| Crystal | Space group | Case | Functional | Remark | Result | experimental value |
|---|---|---|---|---|---|---|
| ZnGaGeAs3 | Cm, #8 | - | hybrid DFT (HSE06) | - | computed E_g 0.65 eV | - |
| ScMgAl2 | P4/mmm, #123 | S interstitial defect (S_i) | DFT (r2SCAN) | - | binding energy (BE) of one additional S atom -0.13 eV; volume occupied by a single inserted S atom 26.1 Å³; change in total magnetic moment of the cell on adding one S atom 0.00 μ_B | - |
| TbCoSi2 | Cmcm, #63 | (131) facet | DFT (r2SCAN) | on (131), nearest to Co | energy barrier for NH3 dissociation from the molecularly adsorbed state (r²SCAN) 0.74 eV; r2SCAN transition-state energy for NH3 dissociation -0.31 eV; energy of dissociatively adsorbed NH3 with adjacent fragments, using the r²SCAN functional -1.47 eV | - |
| ZnInAsTe | R3m | - | HSE06+D3 | - | volume 27.5 Å^3/atom | - |
| La2Fe2Si2C | C2/m, #12 | - | DFT (r2SCAN) | - | shear modulus 51 GPa; Young modulus 126 GPa | - |
| TbPdIn | P-62m, #189 | - | r²SCAN+rVV10 | - | mass per unit volume 9.81 g/cm3; energy relative to competing phases -40 meV/atom; total DOS at the Fermi energy 0.82 per eV per atom | - |
| Ag2MgSiTe4 | I-4 | - | DFT (r2SCAN) | - | mass per unit volume 5.17 g/cm3; energy relative to competing phases 6 meV/atom; cohesive energy E_c 2.99 eV/atom | - |
| MnP-type iron arsenide | Pnma, #62 | (101) facet | DFT (r2SCAN) | - | surface energy per unit area 1.05 J m-2 | - |
| LiEu2Zn | P4/mmm, #123 | - | r²SCAN+rVV10 | - | total magnetic moment per atom 0.00 Bohr magnetons per atom | - |
| Cs6MgO4 | P63mc | - | r²SCAN+rVV10 | - | Debye sound velocity 1.21 km/s; maximum sound velocity over all directions 3.40 km/s; min. single-crystal sound speed (all directions) 0.76 km/s; acoustic impedance Z (polycrystal) 13.7 MRayl; minimum lattice thermal conductivity at 300 K (Cahill model) 0.31 W/(m·K) | - |
| Ca3Ti2O7 | I4/mmm, #139 | atoms: as cut | G0W0 from r²SCAN | - | computed G₀W₀ quasiparticle band gap 3.91 eV | Ca3Ti2O7 (Cmc21): band gap = 3.94 eV (single crystal, 300 K, optical absorption) |
| GdNiO3 | Pnma | - | r²SCAN+U | - | bulk elastic modulus 184 GPa | - |
| dhcp lanthanum | - | (20-23) facet | r²SCAN+rVV10 | - | surface energy per unit area 0.93 J m-2 | - |
| BaMg5Tl2 | Immm, #71 | H interstitial defect (H_i) | DFT (r2SCAN) | in a cell of 16 atoms | binding energy (BE) of one additional H atom 0.34 eV; volume occupied by a single inserted H atom 0.7 Å³ | - |
| CaLaGe3 | Cmcm, #63 | - | DFT (r2SCAN) | - | shear modulus 27 GPa; Young modulus 70 GPa | - |
| K3GeTe3 | C2/m, #12 | - | DFT (r2SCAN) | - | total magnetic moment per atom 0.00 Bohr magnetons per atom | - |